Al6SiGe [P-6m2], +1.5% uniaxial strain along [1-100] by PBE+D3(BJ) (remark: doubtful: the k-mesh, or the interpolation on it, may be too coarse) -> density of states within about 0.2 eV of the Fermi energy 0.455 states/eV per atom
RbPbI₂Br [Pmmm], at 1.5 GPa, starting from Pmmm by PET-OMat-S (machine-learned potential) -> volume per atom 42.4 Å3/atom
Zr₅NbN₆ [P3̄m1] by TPSS (remark: doubtful: it includes the strain energy of another functional's geometry) -> enthalpy of formation -1.73 eV per atom
VPt₂S₆ [C2/m], at the lattice parameters of VPt₂Se₆ by LDA -> density of states within about 0.2 eV of the Fermi energy 0.563 states/eV per atom, spin polarization near EF 75.32 %, largest local magnetic moment (spin contribution) 1.191 μ_B
Cd₅Ge₃O₈ [Cm] by HSE03 -> calculated lowest direct band-gap energy E_dir 1.817 eV
Zr₂CO [Fd3̄m] by RPBE -> density of states within about 0.4 eV of the Fermi energy 0.286 states/eV per atom
Sr₄TiCr₆O₁₆ [I4̄3m] by r²SCAN -> largest local magnetic moment (spin contribution) 2.650 μ_B
carbon (C) [Fd3̄m], under biaxial strain of +0.5% in the (001) plane by Tersoff (force field) -> volume per atom 5.7 Å3/atom [observed: unstrained C (Fd-3m): volume 5.67 Å³/atom (diffraction)]
Sr₃CaV₂O₉ [P6̄2c] by PBE+U -> largest local magnetic moment (spin contribution) 0.000 μ_B
GeBi₂Te₄ [I4̄m2] by PET-OMAD-S (machine-learned potential) -> volume per atom 32.3 Å3/atom [observed: GeBi2Te4 (R-3m): volume 29.61 Å³/atom (diffraction)]
Pd2As [Cmc21] by r²SCAN -> density of states within about 0.4 eV of the Fermi energy 0.354 states/eV per atom
glaserite-type K₁.₅Na₀.₅SeO₄ by r²SCAN -> calculated Eg 4.70 eV